Simulation summary

AlAsBiGa (I2_12_12_1), -1% equibiaxial strain in (001) by DFT (PBEsol) → calculated band gap 0.0 eV
BrMg2P (R3m) by GW (G0W0@PBE) → calculated band gap 1.4 eV
zirconium titanate (I-4m2) by GW (G0W0@PBE) → calculated band gap 3.8 eV [experimental value: ZrTiO4 (alloy, Pbcn): band gap 3.65 eV (diffuse reflectance at room temperature)]
Li4Fe4As3Bi (P4mm), no spin by DFT (PBEsol) → calculated band gap 0.0 eV
NbO2 (I41/amd), at 6 GPa by DFT (PBEsol) → calculated band gap 0.0 eV [experimental value: NbO2 (I41/a) at ambient pressure: band gap 0.88 eV]
HfI2Sr (P-3m1) by DFT (PBEsol) → calculated band gap 0.0 eV
rutile SnO2 (P42/mnm), +1.5% uniaxial strain along [001] by revPBE → calculated band gap 0.0 eV [experimental value: unstrained SnO2 (rutile, P42/mnm): band gap 3.6 eV (direct, low temperature)]
Br2F2Ti (Cmmm), +0.8% equibiaxial strain in (010) by optB88-vdW → calculated band gap 0.4 eV
platinum disulphide, 2D form, cell parameters taken from PtSe2 by DFT (PBE) → calculated band gap 1.4 eV
MoSe4Sn, 2D form by PBE+SOC → calculated band gap 0.0 eV
K2NbO6Ta (P4/mmm) by PBEsol0 → calculated band gap 3.6 eV [experimental value: KTa0.5Nb0.5O3 (alloy): band gap 3.6 eV]
Ag2MgPb (P6_3/mmc) by r2SCAN meta-GGA → calculated band gap 0.0 eV